DFT results

crystal & symmetry & case & experimental value & theory & calculated E$_g$ [eV] \\
\hline
4H-CdI$_2$ & P6$_3$mc & 2D sheet, 3-layer & bulk CdI2 (P63mc): band gap 3.47 eV (an indirect gap, at an unstated temperature, from the absorption edge) & r2SCAN+D3(BJ) & 2.73 \\
θ-Al2O3 & C2/m & (100) surface, 5.8 Å film & bulk Al2O3 (θ, C2/m): band gap 7.4 eV & GGA-PBEsol & 4.22 \\
3R-WS$_2$ & R3m & - & optical gap 2.07 eV (3R) & DFT-LDA & 0.88 \\
3R-MoS$_2$ & R3m & 2D sheet, 2-layer & - & non-SCC DFTB+LJ (tight binding) & 1.95 \\
Ga4AlP2As3 & I-4m2 & (100) surface, 7.9 Å film & - & HSE & 1.74 \\
BiAuAgK$_4$Sb & Cm & - & - & HSE06@PBE & 1.56 \\
(11$\bar{2}$0)-oriented rhombohedral GeTe surface & - & t$_{film}$ = 6.3 Å & bulk GeTe (distorted rock salt, R3m): band gap 0.6 eV & HSE & 1.00 \\
NaKH$_2$ & P4/mmm & - & - & rSCAN & 2.93 \\
Fe2CoNiAl4 & P4/mmm & - & - & GGA-PBEsol & 0.00 \\
GaInN$_2$ & Cm & - & In0.5Ga0.5N (alloy, wurtzite, P63mc): band gap 1.75 eV (film, 295 K, optical absorption) & GGA-PBEsol & 0.45 \\
BiSnSbTe$_4$ & R3m & - & - & LAK & 0.43 \\
Mo$_2$S$_3$Se & P2$_1$/m & 2D sheet, 1-layer & Mo2S3Se (alloy, P63/mmc): optical gap 1.79 eV (1 layer, photoluminescence) & r2SCAN+rVV10 & 1.73 \\
rhombohedral Al$_4$C$_3$ & - & - & band gap 2.3 eV (single crystal, optical absorption) & HSE06+D3(BJ) & 2.19 \\
Bi2O3 & P-421c & (001) surface, 11.1 Å film & bulk Bi2O3 (β, tetragonal, P-421c): band gap 2.58 eV & r2SCAN+rVV10 & 2.12 \\
(100)-oriented NbO$_2$ surface & C2/m & t$_{film}$ = 12.4 Å & bulk NbO2 (I41/a): band gap 0.88 eV & DFT-LDA & 0.00 \\
CsBSe3 & P21/c & - & - & GLLB-SC & 3.05 \\
(11$\bar{2}$0)-oriented Al$_4$CuRu surface & R$\bar{3}$m & t$_{film}$ = 8.1 Å & - & vdW-DF2 & 0.00 \\
PdNiCo$_2$Fe$_4$ & Pmma & - & - & GGA-PBEsol & 0.00 \\
BaN$_2$ & C2/c & - & - & optB88-vdW & 0.00 \\
(11-20)-oriented Ge3SSeTe surface & P3m1 & 5.9 Å thick film & - & HSE & 0.86 \\
ZnTl$_2$I$_4$ & P2$_1$ & - & - & PBE0 & 4.50 \\
AlVO$_3$ & R$\bar{3}$ & - & - & AM05 & 0.00 \\
CaAl2Ge2 & P-3m1 & (11-20) surface, 8.4 Å film & - & GGA-PBE & 0.35 \\
Sn$_3$Ag$_5$Pd$_2$Co$_2$ & P3m1 & - & - & DFT-LDA & 0.00 \\
B-type Y$_2$O$_3$ & - & - & Y2O3 (cubic, Ia-3): band gap 5.6 eV & GGA-PBE & 4.05 \\
(001)-oriented CdO surface & Fm$\bar{3}$m & t$_{film}$ = 9.4 Å & bulk CdO (rocksalt, Fm-3m): band gap 0.84 eV (300 K, indirect) & WC & 0.00 \\
Td-WSe$_2$ & - & - & WSe2 (P63/mmc): band gap 1.2 eV (indirect) & rev-vdW-DF2 & 0.00 \\
(110)-oriented full-Heusler Co$_2$VSi surface & - & t$_{film}$ = 8.0 Å & - & PW91 & 0.00 \\
WNb & - & (100) film, about 10 Å thick & - & optB88-vdW & 0.00 \\
HfSnZrTiS8 & P2/m & - & - & PBE+D3(BJ) & 0.00 \\
(11$\bar{2}$0)-oriented AlInPAs surface & P3m1 & t$_{film}$ = 4.1 Å & - & PBE+D3(BJ) & 2.02 \\
NaSbTe$_2$ & R$\bar{3}$m & - & NaSbTe2 (alloy, Fm-3m): band gap 0.47 eV & PBE+D3(BJ) & 0.72 \\